We ran PBE0 on Li2TiO3 in Immm (+3.38% shear deformation between [001] and [100]) and found that its calculated band gap is 4.34 eV.
We ran DFT-PBEsol on Ca2AuAgSb4 in P-4m2 and found that its density of states within about 0.2 eV of the Fermi level is 0.471 states/eV per atom.
When W2MoSi6 in C222 (+1.5% [100] uniaxial strain, lateral dimensions fixed) is calculated with DFT-PBEsol, the calculated band gap is 0.00 eV.
When Na3AsSe4 in P-421c is calculated with SevenNet-l3i5 (machine-learned potential), the formation energy is -0.72 eV per atom.
In experiments on Li2AuSb (F-43m), the volume is 16.71 Å³/atom (diffraction). When Li2AuSb in F-43m is calculated with DFT-PBE, the volume is 18.0 Å³ per atom.
We ran B3LYP on La2YAlO6 in Pm and found that its calculated smallest direct gap is 5.203 eV.
When SnZn3O4 in P3m1 is calculated with SevenNet-l3i5 (machine-learned potential) (remark: without LO-TO splitting), the highest zone-center phonon frequency is 540 cm⁻¹.
When MnFeCo2 in P2/m ([100] axis strained uniaxially by +3%) is calculated with MEAM (force field), the volume is 11.6 Å³ per atom.